First-principles data

Calculations on tetragonal CsAuI3 in I4/mmm (+1.2% biaxial strain in the (100) plane) with DFT-LDA yield a theoretical band gap of 0.6 eV. Experimentally, unstrained CsAuI3 (mixed-valence double perovskite, I4/mmm) has a band gap of 1.31 eV (direct).

With PW91, we obtain for Hg2AsBr in R3m a theoretical band gap of 0.0 eV.

With GW (G0W0 from PBE), we obtain for half-Heusler TaFeSb a theoretical band gap of 0.5 eV. Experiment gives it a band gap of 0.53 eV (room-temperature FTIR reflectance).

With PW91, we obtain for Ba2Ag2PSb in P-6m2 a theoretical band gap of 0.0 eV.

With HSE06@PBE, we obtain for Sr2ZrHfO6 in P4/mmm a theoretical band gap of 5.3 eV.

Calculations on CdGe2SiTe5 in P3m1 (-0.8% biaxial strain in the (0001) plane) with rev-vdW-DF2 yield a theoretical band gap of 0.0 eV.

With SCAN, we obtain for GaAl5P5Sb in Cm a theoretical band gap of 1.0 eV.

Calculations on Cu3GeO4 in C2/m with r2SCAN+rVV10 yield a theoretical band gap of 0.0 eV.

With rSCAN, we obtain for Au3CuSn2 in Immm a theoretical band gap of 0.0 eV.

With HSE06 hybrid DFT, we obtain for cotunnite-type thorium disulfide a theoretical band gap of 1.9 eV.

With optB88-vdW, we obtain for tungsten triselenide in P4/ncc (-0.5% biaxial strain parallel to (001)) a theoretical band gap of 0.5 eV.

Calculations on ZnCu2WO4 in P4/mmm with PBE+U yield a theoretical band gap of 0.0 eV.